Simulation summary

1. corundum-type In<sub>2</sub>O<sub>3</sub> (R-3c), biaxially strained by -2% in the (0001) plane: DFT (PBE) volume per atom 13.0 Å³ per atom [experimental value: unstrained In2O3 (R-3c): volume = 12.61 Å³/atom (diffraction)]
2. orthorhombic Ti<sub>3</sub>VO<sub>8</sub> (Immm), +1% [010] uniaxial strain, lateral dimensions fixed: DFT (PBE) average nearest-neighbour interatomic distance 1.945 Å, shortest bond length from O to its first coordination sphere 1.922 Å, maximum first-shell bond length around oxygen 2.010 Å
3. HfTaCSi (R3m): DFT-LDA D(E) averaged from about 0.2 eV below to about 0.2 eV above E<sub>F</sub> 0.617 states/eV per atom, ⟨v<sub>F</sub>⟩ 4.175 10⁵ m/s
4. tetragonal PbHfO<sub>3</sub> (I4/m), biaxially strained by +3% in the (001) plane: DFT (PBEsol) average electron effective mass 0.41 m_e